Calculated properties

Within MACE-MPA-0 (machine-learned potential), TiVCr (Imma) is found to have a volume per atom of 14.4 Å3/atom.
Within DFT (PBEsol), VNi5 (Cmmm) (-1.5% uniaxial strain along [001]) is found to have a volume per atom of 10.6 Å3/atom.
LiHg2GaTe4 (I-42m) was studied in PET-OMat-S (machine-learned potential), where its volume per atom equals 33.8 Å3/atom.
GaSnBi2 (Fm-3m) was studied in HSE06 hybrid DFT, where its volume per atom equals 27.5 Å3/atom.
Au4InGaAl2S8 (Amm2) was studied in r2SCAN meta-GGA, where its volume per atom equals 21.7 Å3/atom.
Within PET-OMat-S (machine-learned potential), TaPd6Al (P4/mmm) (+1% uniaxial strain along [001]) is found to have a volume per atom of 15.3 Å3/atom.
Within PET-MAD-S 1.6 (machine-learned potential), Sr6Pt2Au (P-31m) is found to have a volume per atom of 39.2 Å3/atom.
Within HSE06+D3, orthorhombic I (Cmce) is found to have a volume per atom of 45.8 Å3/atom. In experiments on it, the volume is 41.15 Å³/atom (100 K, diffraction).
NbB (Pnma) was studied in rev-vdW-DF2, where its volume per atom equals 11.4 Å3/atom. As measured, NbB (Cmcm) has a volume of 11.39 Å³/atom (diffraction).
zircon-type ScPO4 (I41/amd) (+0.8% uniaxial strain along [100]) was studied in MACE-MPA-0 (machine-learned potential), where its volume per atom equals 11.0 Å3/atom. In experiments on unstrained ScPO4 (I41/amd), the volume is 10.43 Å³/atom (diffraction).
Within BEEF-vdW, Nb3Co2NiSi3 (P3m1) is found to have a volume per atom of 15.4 Å3/atom.
HfNb2P (Cmcm) was studied in BEEF-vdW, where its volume per atom equals 17.5 Å3/atom.